Calculated properties

When the (010) face of gamma-cesium lead bromide (7.0 Å film) is calculated with PBEsol+D3, the surface energy σ is 0.33 J/m2.
When the (100) face of PdCoFe [I4mm, no. 107] (4.2 Å film) is calculated with DFT (PBE), the density of states within about 0.2 eV of the Fermi energy is 0.954 states/eV per atom, the spin polarisation in the vicinity of the Fermi level is -60.77 % and the max. atomic spin moment ms is 3.005 μ_B.
We ran HSE06@PBE on a sheet of In2TeSe [Cm] (2 layers) (remark: doubtful) and found that its ionisation energy is 5.52 eV.
We ran MEAM (force field) on CsCl-type MgLi and found that its cell volume per atom is 19.8 Å³ per atom.
We ran DFT (r2SCAN) on the (101) face of CuAl2-type NiZr2 (4.1 Å film) (remark: doubtful: it includes the strain energy of another functional's geometry) and found that its surface energy σ is 1.81 J/m2.
We ran PW91 on CuRu2Ti [P4/mmm, no. 123] and found that its density of states within about 0.2 eV of the Fermi energy is 1.131 states/eV per atom and its mean Fermi speed is 3.351 10⁵ m/s.
We ran DFT (PBEsol) on a manganese atom occupying a silver lattice site (MnAg) in In3Ag [P6_3/mmc, no. 194] (1 in 6) and found that its lattice parameter a is 8.979 Å, its unit cell dimension c is 2.969 Å, its mean dopant–neighbour distance over the 8 closest atoms is 2.854 Å and its volume change per atom is -0.470 %.
As measured, NbC (Fm-3m) has a volume of 11.16 Å³/atom (diffraction). We ran DFT (PBEsol) on rock-salt niobium monocarbide [Fm-3m, no. 225] and found that its cell volume per atom is 11.0 Å³ per atom.
We ran DFT (r2SCAN) on In3Al3P3SbAs2 [Pm] and found that its cell volume per atom is 25.1 Å³ per atom.
We ran MACE-MPA-0 (machine-learned potential) on Cu8O2SeS [F-43m] and found that its cell volume per atom is 17.2 Å³ per atom.
When a manganese atom occupying a zinc lattice site (MnZn) in zinc gallate (ZnGa2O4) [I4_1/amd, no. 141] (1 in 4) is calculated with DFT (PBEsol), the lattice parameter a is 5.922 Å, the unit cell dimension c is 8.375 Å, the mean dopant–neighbour distance over the 4 closest atoms is 2.009 Å and the volume change per atom is 0.825 %.
We ran DFT (PBE) on the (110) face of NbTiGe4 [F222, no. 22] (8.7 Å film) and found that its density of states within about 0.2 eV of the Fermi energy is 0.718 states/eV per atom.
Experimentally, the (110) surface of GaP (F-43m) has a surface energy of 1.5 J/m² (single crystal, (110) face, indentation bend fracture). When the (110) face of gallium phosphide (GaP) (17.5 Å film) is calculated with rSCAN (remark: doubtful: it includes the strain energy of another functional's geometry), the surface energy σ is 0.91 J/m2.
When a neutral aluminum vacancy (VAl) in aluminum nitride (AlN) (36-atom cell) is calculated with DFT (PBE), the total spin moment per cell is 3 μ_B and the max. atomic spin moment ms is 0.664 μ_B.
When PbPdSr4 [Pmn2_1, no. 31] is calculated with DFT (PBE), the formation energy from the elements is -0.45 eV per atom.
When a selenium atom occupying a phosphorus lattice site (SeP) (next to 1 Ga and 3 In) in In2GaP2Bi [P3m1, no. 156] (under -1% of biaxial strain in the (0001) plane (on the ordered crystal's own axes), 12.5% Se) is calculated with DFT-LDA, the density of states within about 0.4 eV of the Fermi energy is 0.186 states/eV per atom.
We ran MACE-MPA-0 (machine-learned potential) on a neutral gallium vacancy (VGa) (site 1 of 4) in AlGa4As5 [R3m, no. 160] (30-atom cell, from the pure elements) and found that its defect formation enthalpy ΔHf is 2.47 eV.
We ran DFT (r2SCAN) on the (0001) face of AgLi2P [P6_3/mmc, no. 194] (7.7 Å film) and found that its electron affinity is 1.81 eV.
When the (010) face of SnSiO4 [Cmmm, no. 65] (6.4 Å film) is calculated with DFT-LDA, the electron affinity is 6.10 eV.
As measured, ZnTe (F-43m) has a band gap of 2.3 eV (zincblende). When ZnTe [F-43m] is calculated with DFT (PBE), the computed electronic band gap is 1.08 eV.
We ran DFT (PBEsol) on a chlorine atom occupying an oxygen lattice site (ClO) (site 5 of 5) in ReWO6 [Pmma, no. 51] (1 in 24) (remark: doubtful) and found that its density of states within about 0.4 eV of the Fermi energy is 0.158 states/eV per atom.
When the (11-20) surface of Ga2NP [R3m] (7.0 Å film) is calculated with DFT (PBEsol), the nearest-neighbor distance averaged over all atoms is 2.008 Å, the geometric slab thickness excluding atomic radii is 6.338 Å and the min. internuclear distance is 1.874 Å.
We ran DFT (PBEsol) on a neutral silicon vacancy (VSi) in HfSiS [P4/nmm, no. 129] (under -1% of biaxial strain in the (001) plane, 24-atom cell, from the pure elements) and found that its defect formation enthalpy ΔHf is 2.20 eV.
When Co4Pt2PdNiO8 [C2/m, no. 12] is calculated with DFT (PBE), the Pd–neighbour distance averaged over the 2 closest atoms is 2.004 Å and the Ni–neighbour distance averaged over the 2 closest atoms is 1.920 Å.